When GeS (Pnma) is measured, the electron affinity is 4.11 eV (photoemission ionisation energy minus band gap). We ran DFT-LDA on a 2D form of orthorhombic GeS (3 layers thick) and found that its conduction band minimum below the vacuum level is 3.81 eV.
We ran r²SCAN on Ir1 Si1 in P213 and found that its theoretical band gap Eg is 0.00 eV.
When a substitutional Ba impurity at the K site (Ba(K)) in Al1 K1 O4 Si1 in P31c (25% Ba doping) is calculated with LAK, the total spin magnetic moment of the cell is 0.920 Bohr magnetons and the maximum local spin moment is 0.081 Bohr magnetons.
When a (100)-oriented surface of Al4 Ba1 in I4/mmm (film thickness 6.8 Å) is calculated with GGA-PBE (remark: doubtful: it includes the strain energy of another functional's geometry), the γ_surf is 0.80 J/m2.
We ran GGA-PBEsol on the neutral Al vacancy (V(Al)) (site 3 of 3) in Al1 As2 Ga1 in P3m1 (supercell of 36 atoms) and found that its theoretical ε(lowest unoccupied) − ε(highest occupied) is 0.000 eV.
When a (11-20)-oriented surface of Co1 Cu1 Ni1 in P3m1 (film thickness 4.9 Å) is calculated with r²SCAN, the electron work function is 4.43 eV.
When a (11-20)-oriented surface of In2 N1 Sb1 in R3m (film thickness 3.9 Å) is calculated with GGA-PBEsol, the valence band maximum below the vacuum level is 4.98 eV.
When a (001)-oriented surface of Cs3 F2 H1 in Immm (film thickness 19.2 Å) is calculated with SCAN (remark: doubtful: it includes the strain energy of another functional's geometry), the γ_surf is 0.32 J/m2.
When Ag1 Ni1 Sn2 in P-3m1 is calculated with PET-OMAD-S (machine-learned potential), the mean atomic volume is 19.3 Å^3/atom.
When C1 Ge7 in P-43m is calculated with GFN1-xTB (tight binding), the mean density of states in a window of roughly ±0.4 eV centred on EF is 0.133 states/eV per atom, the Voigt–Reuss–Hill shear modulus is 36.74 GPa, the Hill-averaged Young's modulus is 96.20 GPa, the frequency of the highest optical mode at Γ in the computed cell is 310.8 1/cm, the ΔH_mix from the Fd-3m end members Ge and C is 428.7 meV atom⁻¹ and the ν_VRH is 0.309.
We ran rSCAN on a substitutional Sb impurity at the Si site (Sb(Si)) (next to 2 Ni, 4 Pt and 2 Si) in Ni1 Pt3 Si4 in Pm (25% Sb doping) and found that its mean density of states in a window of roughly ±0.4 eV centred on EF is 0.303 states/eV per atom.
Experimentally, undoped Cu2ZnGeS4 (stannite, I-42m) has a band gap of 2.25 eV (300 K, direct). When the neutral Ge vacancy (V(Ge)) in stannite Cu2ZnGeS4 (supercell of 32 atoms) is calculated with PW91, the theoretical largest spacing between adjacent energy levels near the Fermi level is 0.412 eV and the theoretical ε(lowest unoccupied) − ε(highest occupied) is 0.000 eV.
When a substitutional Hf impurity at the Ta site (Hf(Ta)) (site 2 of 2) in C3 Nb4 Ta2 in Cm (1-in-6 replacement) is calculated with PET-OMat-S (machine-learned potential), the substitution energy E_sub is 0.00 eV.
We ran GGA-PBE on a substitutional As impurity at the S site (As(S)) (next to 2 Nb and 1 W) in Nb1 S8 V1 W2 in Pmm2 (6.25% As doping) (remark: doubtful: the average over energy may be far from the value at the Fermi level itself, and can even change the other way) and found that its mean density of states in a window of roughly ±0.4 eV centred on EF is 0.492 states/eV per atom.
When a neutral Sb vacancy in InGa2P2Sb in P3m1 (24-atom cell, from the pure elements) is calculated with GGA-PBEsol, the E_f is 0.27 eV.
We ran PET-OMAD-S (machine-learned potential) on a neutral N interstitial in Al8BC5 in R-3m (42-atom cell, from the pure elements) and found that its E_f is -1.36 eV.
When Mg2Zn6S6SeTe in Cm is calculated with GGA-PBEsol, the mean atomic volume is 21.4 Å^3/atom.
When the (001) surface of α-PbF2 in Pnma (3.9 Å film) is calculated with HSE06@PBE, the valence band maximum below the vacuum level is 7.85 eV.
Experimentally, bulk KCl (NaCl structure, Fm-3m) has a band gap of 8.48 eV. We ran rSCAN on a (110)-oriented surface of sylvite (KCl) (film thickness 11.0 Å) and found that its theoretical band gap Eg is 5.05 eV.
When Pd1 Pt1 Si2 in Pmc21 is calculated with MACE-MPA-0 (machine-learned potential), the bulk modulus is 166 GPa.
We ran HSE on Ge3 N8 Si2 Sn1 in Pm and found that its theoretical largest spacing between adjacent energy levels near the Fermi level is 3.534 eV and its theoretical ε(lowest unoccupied) − ε(highest occupied) is 3.534 eV.
We ran DFT-LDA on TiSn3Se8 in C2/m and found that its mean density of states in a window of roughly ±0.4 eV centred on EF is 0.307 states/eV per atom.
We ran GGA-PBEsol on a substitutional Al impurity at the Fe site (Al(Fe)) (3-fold site) in Bi1 Fe2 O6 Sc1 in R3 (1-in-8 replacement) and found that its total spin magnetic moment of the cell is 5 Bohr magnetons and its maximum local spin moment is 3.762 Bohr magnetons.
When a (110)-oriented surface of Au2 Cs1 Sc3 Te6 in C2/m (film thickness 12.0 Å) is calculated with DFT-LDA, the valence band maximum below the vacuum level is 4.98 eV.